monoclinic TiBr<sub>4</sub> (space group C2/c) by PBE+D3(BJ) -> lattice parameter a 12.26 angstrom, lattice constant b 7.527 angstrom, lattice parameter c 6.297 angstrom, lattice parameter β (conventional cell) 90.55 °
hexagonal Ga<sub>2</sub>InAu<sub>2</sub> (space group P6<sub>3</sub>/mmc), Cd atom occupying a Ga lattice site, 25% Cd doping by PBEsol -> density of states N(E) averaged over approximately E<sub>F</sub> ± 0.4 eV 0.346 states/eV per atom
rhombohedral AlInZnO<sub>4</sub>(11-20) (space group R3m), 8.2 Å thick layer by PBEsol -> IP 6.0 eV
monoclinic SnMg<sub>2</sub>SiAs<sub>4</sub> (space group C2), neutral Si antisite on the Sn site, 32-atom simulation cell, -3% equibiaxial strain parallel to (110) by PBEsol -> calculated largest gap near E<sub>F</sub> 1.069 eV, calculated gap between the highest occupied and lowest unoccupied levels 1.069 eV
TiTaCo3Al3 (space group P-4m2), neutral Ti-on-Al antisite (next to 4 Al, 4 Co and 4 Ta), 32-atom cell by PBEsol -> density of states N(E) averaged over approximately E<sub>F</sub> ± 0.4 eV 1.023 states/eV per atom, spin polarization near the Fermi level -4.73 %
hexagonal TiSeTe (space group P-6m2) by rev-vdW-DF2 -> density of states N(E) averaged over approximately E<sub>F</sub> ± 0.4 eV 0.699 states/eV per atom
CuSbPCl (space group P3m1) by PBEsol+D3 -> calculated E<sub>gap</sub> 0.4 eV
spinel In<sub>2</sub>ZnO<sub>4</sub> by PBEsol -> K<sub>0</sub> 150 GPa
L11 PtCu (space group R-3m) by PBEsol -> average volume per atom 13 A^3/atom
hexagonal BiNa<sub>3</sub>(0001) (space group P6<sub>3</sub>/mmc), 4.8 Å thick layer by HSE06 -> E<sub>vac</sub> − E<sub>CBM</sub> 2.4 eV
monoclinic AlGa<sub>2</sub>As<sub>3</sub> (space group Pm) by PET-OMat-S (machine-learned potential) -> S-wave velocity of the polycrystalline material 2.933 km s⁻¹, Debye temperature Θ<sub>D</sub> from the average sound velocity 336.9 K
HfO2 (space group P42/nmc), (100) surface, 8.9 Å film by PBE -> IP 5.0 eV
1T-PtSe2 (space group P-3m1), sheet, 5 layers by PBE+D3(BJ) -> workfunction 4.7 eV
In2CS (space group P3m1) by PBEsol -> average volume per atom 20 A^3/atom
hcp Fe (space group P63/mmc) by PBE -> average volume per atom 10 A^3/atom; vs observed: Fe (Im-3m): volume = 11.70 Å³/atom (8 K, diffraction)
cubic ordered LiBr<sub>0.75</sub>Cl<sub>0.25</sub> (space group Pm-3m) by PET-MAD-S 1.6 (machine-learned potential) -> average volume per atom 20 A^3/atom
monoclinic ordered TiS<sub>1.5</sub>Se<sub>0.5</sub> (space group Cm), atomically thin sheet, thickness of 2 layers by PBE+rVV10L (remark: doubtful) -> IP 6.1 eV
orthorhombic WNbB<sub>2</sub> (space group Amm2) by PBEsol -> calculated E<sub>gap</sub> 0.0 eV
rhombohedral Al<sub>2</sub>Cu<sub>3</sub>Ni<sub>3</sub>(11-20) (space group R-3m), 4.1 Å thick layer by PBE -> workfunction 4.7 eV
hexagonal ordered MgS<sub>0.25</sub>Se<sub>0.75</sub> (space group P-6m2) by HSE06@PBE -> calculated E<sub>gap</sub> 3.2 eV
Cs2Rb2Cl3Br (space group Pmm2), neutral Cs vacancy (site 2 of 2), under +0.8% of biaxial strain in the (100) plane ({110} on the underlying tetragonal axes), 32-atom cell by PBE -> calculated largest gap near E<sub>F</sub> 4.603 eV, calculated gap between the highest occupied and lowest unoccupied levels 0.000 eV
monoclinic GeSi<sub>2</sub>N<sub>4</sub> (space group P2<sub>1</sub>/m), Ga atom occupying a Si lattice site (site 2 of 2), site fraction 1/8 by PBEsol -> lattice parameter a 7.819 angstrom, lattice constant b 2.984 angstrom, lattice parameter c 7.851 angstrom, mean distance between the dopant and its 4 nearest neighbours 1.869 angstrom, change in average atomic volume 2.257 %
monoclinic AlInB<sub>4</sub>N<sub>6</sub> (space group Cm), Si atom occupying a B lattice site (site 2 of 4), site fraction 1/12 by PBEsol (remark: doubtful) -> M<sub>tot</sub> per cell 0.994 μ_B
trigonal AlCuNi (space group P3m1) by PET-OMat-S (machine-learned potential) -> modulus of rigidity (Hill average) 52.13 GPa, VRH-averaged elastic modulus E 138.4 GPa, C11 200.2 GPa, C12 98.80 GPa, C13 83.28 GPa, C33 278.4 GPa